Benchmark for C10H8Br2N2Zn (C2/c)

Volume
- experiment: 13.24 Å³/atom (232 K, diffraction)
- experiment: 13.32 Å³/atom (273 K, diffraction)
- experiment: 13.28 Å³/atom (252 K, diffraction)
- calculated, r2SCAN+rVV10: 12.5 Å³/atom